First-principles data

Q: What does BEEF-vdW give for Ti2W10AlCu3 (Fmm2) (remark: doubtful: it includes the strain energy of another functional's geometry)?
A: The E$_{mix}$ (ref. TiW$_5$Al$_2$ and TiW$_5$Cu$_2$, both P-4m2) is 11.03 meV atom⁻¹.

Task: estimate the DFT (PBEsol) result for Mo$_4$NbTa$_2$W$_2$ (C2/m).
Answer: volume per atom 16.1 Å^3/atom

Q: What does DFT-LDA give for HfZr3Ir4Sn4 (Pm)?
A: The density of states within about 0.4 eV of the Fermi energy is 0.507 states/eV per atom.

Task: estimate the r2SCAN meta-GGA result for AlC$_3$Ga$_2$Mn$_3$Sc$_6$ (C2/m).
Answer: average distance between Ga and its 12 nearest neighbours 3.017 Å and average distance between Al and its 12 nearest neighbours 3.020 Å

Q: What does MS0 give for Mg$_2$SeTe (R-3m)?
A: The calculated direct gap E$_g$,dir is 1.823 eV.

Task: estimate the r2SCAN meta-GGA result for Br$_7$ClLi$_4$Mn$_2$ (Imm2) (widely separated impurity pair).
Answer: calculated maximum gap around the Fermi energy 2.851 eV and calculated electronic gap between occupied and empty levels 2.851 eV

Q: What does r2SCAN meta-GGA give for the (10-10) face of Cu$_2$In$_3$Mg$_3$Rh (P-62m) (6.6 Å thin film) (remark: doubtful)?
A: The vacuum work function is 4.18 eV.

Task: estimate the SCAN result for Ca2SnS2O2 (Pbam) (remark: doubtful: it includes the strain energy of another functional's geometry).
Answer: formation energy from the elements -1.97 eV atom⁻¹

Q: What does r2SCAN meta-GGA give for a neutral Sc vacancy in ScFe4Ga (F-43m) (24-atom cell)?
A: The mean radial shift ⟨Δr⟩ of the defect's first neighbours (negative if inward) is -0.025 Å and the largest displacement magnitude among host-lattice atoms is 0.072 Å.

Task: estimate the DFT (PBEsol) result for O$_2$V (Cmcm).
Answer: volume per atom 11.5 Å^3/atom
Experiment gives O2V (P21/c) a volume of 9.84 Å³/atom (diffraction).

Q: What does PET-OMat-S (machine-learned potential) give for the (0 0 1) face of MoPt$_2$ (Immm) (16.5 Å thin film)?
A: The γ$_{surf}$ is 2.11 J/m².

Q: What does optB86b-vdW give for P$_2$RuSc$_6$ (P31m)?
A: The density of states within about 0.4 eV of the Fermi energy is 1.052 states/eV per atom.

Q: What does HISS give for a 2D sheet of I$_2$OTa?
A: The calculated maximum gap around the Fermi energy is 2.310 eV and the calculated electronic gap between occupied and empty levels is 2.310 eV.

Q: What does r2SCAN+rVV10 give for a neutral La-on-Ca antisite defect (LaCa) in CaLa$_2$Mg$_5$ (C2/m) (32-atom cell, chemical potentials of the pure elements) (remark: doubtful: it includes the strain energy of another functional's geometry)?
A: The formation energy E$_f$ is -0.11 eV.

Task: estimate the r2SCAN meta-GGA result for the (100) surface of Ru2Ir3Co2 (C2/m) (13.0 Å film).
Answer: vacuum work function 4.75 eV

Q: What does PBEsol+DMFT give for NiPS (Pca21)?
A: The largest paramagnetic-state d-shell local moment at long times is 0.145 μB, the max. instantaneous d moment is 1.067 μB and the m*/m$_{band}$ is 1.248.